RbMnAs (P4/nmm): calculated and measured properties

Lattice constant a
- calculated, PBEsol: 4.059 Å
- expt.: 4.4 Å (powder, 10.6 K, neutron diffraction)
- expt.: 4.426 Å (288.3 K, neutron powder diffraction)

Lattice constant c
- calculated, PBEsol: 11.33 Å
- expt.: 8.064 Å (diffraction)

Volume
- calculated, r²SCAN: 26.83 Å³/atom
- calculated, r2SCAN+rVV10: 26.05 Å³/atom
- calculated, HSE06: 27.71 Å³/atom
- expt.: 26.02 Å³/atom (diffraction)